## ReIr8 [I4/mmm]
HSE06 results
formation energy: -0.1 eV/atom

## Ca2LiZn3Al4 [P-4m2]
mBEEF results
volume: 20 Å³/atom

## Y2AuMg [Fm-3m], +2% equibiaxial strain in (111), other strain components zero
r²SCAN results
calculated band gap: 0.0 eV

## Ga2S3 [R-3c]
r²SCAN results
volume: 18 Å³/atom
lab value: Ga2S3 (Cc): volume = 21.34 Å³/atom (294 K, diffraction)

## Ta2NbRe4 [C2/m]
HSE06 results
calculated band gap: 0.0 eV

## Mg5Ag6Cd [Immm]
r²SCAN results
density: 6.737 g/cm³
mean distance to the nearest neighbour: 2.843 Å
lattice constant a: 4.679 Å
lattice constant b: 6.662 Å
lattice constant c: 13.94 Å
mean distance from the Cd site to its 14 nearest neighbours: 3.070 Å

## ScPd2Sb [Fm-3m]
MN15-L results
density of states within about 0.4 eV of the Fermi level: 0.279 states/eV per atom

## KV2S2O [P4/mmm], (001)-plane biaxial strain: +0.8%
PET-OMat-S (machine-learned potential) results
energy relative to the unstrained cell: 1.643 meV/atom
mean in-plane stress, positive in tension: 1.704 GPa

## CaAsS3 [R-3]
LDA results
remark: doubtful: it includes the strain energy of another functional's geometry
formation energy: -0.9 eV/atom

## PbTe [P6_3/mmc], under uniaxial strain of -2% in the [0001] direction
HSE06 results
calculated band gap: 0.2 eV
lab value: unstrained PbTe (phase not stated): band gap = 0.3 eV (298 K, from conductivity slope or optical absorption edge, not stated which)

## W2VTaS8 [Imm2]
PBEsol results
net magnetic moment: 0.1 μB/atom

## cubic perovskite TlNiF3
PBEsol+DMFT results
remark: not the ground state
largest lasting moment of a d shell in the paramagnet: 1.934 μB
largest instantaneous moment of a d shell: 1.951 μB